monoclinic Bi$_{2}$Au$_{2}$RbCs$_{3}$ (space group Pm, #6) by r2SCAN+rVV10 -> nearest neighbours (Au–Bi) 2.73 Å, nearest neighbours (Rb–Au) 3.58 Å, nearest neighbours (Cs–Au) 3.64 Å
tetragonal PtRhW$_{2}$ (space group P4/mmm, #123) by r²SCAN (remark: metallic, and in good metals electrons carry most of the heat) -> bulk over shear modulus 1.89, longitudinal sound speed 5.43 km/s, transverse sound speed 3.03 km/s, mean sound speed 3.37 km/s, Debye temperature 407 K, minimum lattice thermal conductivity 1.1 W/(m K)
cubic Al$_{2}$Ni$_{6}$B (space group Fm-3m, #225) by r²SCAN -> bulk modulus 205 GPa
orthorhombic In$_{5}$CuPtSr (space group Imm2, #44) by r²SCAN -> mean Bader basin volume (Sr) 21.1 Å³, mean Bader basin volume (Pt) 27.0 Å³, mean Bader basin volume (Cu) 19.1 Å³, mean Bader basin volume (In) 23.8 Å³
tetragonal NiU$_{6}$ (space group I4/mcm, #140) by r²SCAN -> volume 19.2 Å³/atom; vs lab value: volume 20.01 Å³/atom (diffraction)
Y3Ir2Si2 (space group Cmcm) by r²SCAN -> electrons per atom (filled shells, Y 4d) 2.1, band centre from the Fermi level (filled shells, Y 4d) -2.32 eV, electrons per atom (filled shells, Ir 5d) 8.1, band centre from the Fermi level (filled shells, Ir 5d) -2.95 eV, electrons per atom (filled shells, Si 3p) 3.0, band centre from the Fermi level (filled shells, Si 3p) -3.38 eV
orthorhombic NpCuFrTe$_{3}$ (space group Cmcm, #63) by r2SCAN+rVV10 -> computed band gap 0.64 eV
Pt3Cu2Au (space group P-3m1) by r²SCAN -> reflectance (450 nm) 60 %, reflectance (550 nm) 65 %, reflectance (633 nm) 69 %, reflectance (650 nm) 69 %